Simulation summary

crystal & symmetry & functional & remark & result & lab value \\
\hline
211 MAX phase V$_2$AlC & - & r²SCAN & - & formation energy from the elements -0.59 eV/atom & formation enthalpy -188 kJ/mol, or -0.488 eV per atom (give or take 0.037, at 298 K, from a reaction's equilibrium temperature) \\
tetragonal rutile SnO$_2$ & - & PBE & of the electrons alone, at long wavelengths & index of refraction (n) 2.20; refractive index anisotropy (Δn) 0.0629 & refractive index 1.997 (tetragonal, 293 K), size of the birefringence 0.0973 (cassiterite, at 578 nm, 289 K) \\
Ba$_2$TiGe$_2$O$_8$ & #35 & r2SCAN+rVV10 & - & total (electronic + ionic) dielectric constant 19.2 & - \\
alpha-Mn$_2$O$_3$ & #61 & PBE+U & - & formation energy from the elements -1.95 eV/atom & formation enthalpy -958.1 kJ/mol (orthorhombic, 298 K) \\